Computed values

PdLi2Br4 in No. 123; HSE06@PBE; calculated band-gap energy 1.77 eV
CdPbTe2 in P3m1; PBEsol+D3(BJ); calculated band-gap energy 0.64 eV
SnGe2O6 in No. 21, on the lattice of SnSi2O6; TPSS; calculated band-gap energy 3.21 eV
ZrAs in No. 225, +1.5% biaxial strain in the (001) plane; PW91; calculated band-gap energy 0.00 eV; vs measured: unstrained ZrAs (P63/mmc): band gap 0 eV (metallic, no gap)
MgAl2SiO6 in P-3m1, +3% biaxial strain in the (0001) plane; GW (G0W0@PBEsol); calculated band-gap energy 3.01 eV
TiSnBa2O6 in No. 123; HSE06; calculated band-gap energy 3.05 eV
ordered Hf0.5Zr0.5O2 in No. 166, at 3 GPa; PBEsol; calculated band-gap energy 3.46 eV
orthorhombic Mo2C, +3% biaxial strain in the (001) plane; PBE; calculated band-gap energy 0.00 eV; vs measured: unstrained Mo2C (alpha-Mo2C, orthorhombic, Pbcn): band gap 0 eV (a metal, no gap)
GeBi2Sb2Te7 in No. 156, +1.5% biaxial strain in the (0001) plane, other dimensions held; HSE06@PBE (remark: doubtful: the step to a band edge, which was taken from another method's bands, may not hold here); calculated band-gap energy 0.46 eV
YAl3Ga2N6 in P3m1, -2.4% biaxial strain in the (0001) plane; revPBE; calculated band-gap energy 0.26 eV
Ga2AlAs3 in No. 156; HSE03; calculated band-gap energy 1.49 eV
β-GaSe, -0.8% biaxial strain in the (0001) plane; HSEsol; calculated band-gap energy 1.79 eV; vs measured: unstrained GaSe (P63/mmc): band gap 2.0 eV
Ba8As4OH2 in No. 139; HSE03; calculated band-gap energy 1.04 eV
MgCdZn2O4 in P3m1, -0.5% biaxial strain in the (0001) plane; HSE06@PBE; calculated band-gap energy 1.83 eV
ordered W0.5Mo0.5Se2 in No. 187; vdW-DF; calculated band-gap energy 0.85 eV; vs measured: W0.5Mo0.5Se2 (monolayer, P63/mmc): optical gap 1.63 eV (monolayer, 12 K, photoluminescence)
Ta2BaLi2O7 in No. 139, +1.5% uniaxial strain along [110]; vdW-DF-cx; calculated band-gap energy 2.10 eV